InTeI (Pca2_1); a calculation of effective masses (r2SCAN on HSE06+D3's structure, without spin-orbit coupling); mean hole mass: 1.77 mₑ; density-of-states mass of the electrons: 1.23 mₑ; electron mass in the lightest direction: 0.53 mₑ; electron mass in the heaviest direction: 0.71 mₑ; electrons' distance to the next band at their edge: 0.15 eV; density-of-states mass of the holes: 3.32 mₑ
CaSc2B6 (calcium scandium boride) (P6/mmm); r2SCAN, from the optical spectrum; plasma energy of the free electrons: 4.14 eV
NaAlSiS4 (I-4); r2SCAN meta-GGA; hydrostatic piezoelectric coefficient: 0.0 pC/N; largest piezoelectric shear coefficient: 79.6 pC/N; largest coupling of a shear thickness vibration: 18.1 %
Sr3Pd2 (P4/mbm); r2SCAN meta-GGA; share of sunlight that a flat surface absorbs: 46 %; plasmonic quality −ε1/ε2 at 633 nm: 0.25; reflectance at 633 nm: 50 %; transmittance of daylight through a film 10 nm thick: 36 %; contrast of the reflectance between polarisations at 633 nm: 16 points; ratio of the second-greatest to the greatest of the three principal plasma energies: 0.82
RaSrMg2S4 (Cm); r2SCAN+rVV10; calculated band gap: 3.02 eV
Tl2BaSnTe4 (thallium barium tin telluride) (I-42m); r2SCAN+rVV10; static dielectric constant: 21.5
BaNdO(BO3) (P-6m2); r2SCAN meta-GGA; static dielectric constant: 28.4
Li2O2 (lithium oxide) (P-62m), gap: G0W0; G0W0 from r2SCAN; calculated least direct gap by G0W0, before the exciton: 7.16 eV
Li5TiB4 (lithium titanium boride) (R-3m); r2SCAN meta-GGA; formation energy: -0.42 eV per atom
Sc2GeO (R-3m); r2SCAN meta-GGA; volume: 15.1 Å³ per atom
PbHg2I6 (P1); r2SCAN+rVV10; density: 6.17 g/cm³; energy above competing phases: 20 meV/atom; cohesive energy: 1.92 eV/atom
CsNaHfF6 (Pnma); r2SCAN meta-GGA; electronic permittivity: 2.08
SrHgO2 (strontium mercury oxide) (R-3m); HSE06 hybrid DFT; calculated band gap: 4.03 eV
BaMg4B5 (barium magnesium boride) (P4/mmm); r2SCAN meta-GGA; width of the hyperbolic range of photon energy: 0.00 eV; chroma C*: 15; lightness L*: 88; redness a*: 3; yellowness b*: 15; least plasma energy over polarisations: 0.80 eV
Cd7In2Te10 (C2); HSE06+D3; net magnetic moment: 0.00 μB per atom
Cs4Pd3Se2Br6 (C2/m); r2SCAN+rVV10; formation energy: -1.20 eV per atom
Ba2Sn2TeS3 (P1); r2SCAN meta-GGA; density: 4.97 g/cm³; energy above competing phases: -4 meV/atom; cohesive energy: 4.15 eV/atom
In2TiO5 (C2/m); optB86b-vdW; volume: 13.5 Å³ per atom
Ni3GaAl3Si2 (I-4m2); r2SCAN meta-GGA; calculated band gap: 0.00 eV
YCuSi (P-6m2); r2SCAN meta-GGA; volume: 18.8 Å³ per atom [expt.: YCuSi (P63/mmc): volume 18.49 Å³/atom (diffraction)]
SbPSe3 (R3m); r2SCAN+rVV10; formation energy: -0.06 eV per atom
CuCrS2 (copper chromium sulfide) (R3m); r2SCAN meta-GGA; formation energy: -0.77 eV per atom
LaRuN2 (lanthanum ruthenium nitride) (P4/mmm); r2SCAN meta-GGA; formation energy: -0.83 eV per atom
Li3(N3)2Cl (C2/m); r2SCAN+rVV10; volume: 11.8 Å³ per atom